Simulation summary

Compound, Space group, lab value, Functional, Cell volume per atom [A^3/atom]
Al3BN4, P-43m, -, DFT (LDA), 9.1
CoIrGa6, Pmn21, -, revPBE, 17.6
gallium arsenide (GaAs), -, volume 22.59 Å³/atom (diffraction), bond-order (force field), 22.7
BiSbSeTe₂, "R3m, rhombohedral", -, revPBE+D3(BJ), 30.8
TiNbRu₄Al₂, "R3̄m, rhombohedral", -, PET-MAD-S 1.6 (machine-learned potential), 14.2
AlGaTeSe, "P3m1, trigonal", -, r2SCAN+D4, 27.9
Y₂ScAlN₄, "R3m, rhombohedral", -, PET-OMAD-S (machine-learned potential), 12.0
SnPt₃S₃Se₃Te₂, "Pm, monoclinic", -, DFT-PBEsol, 22.7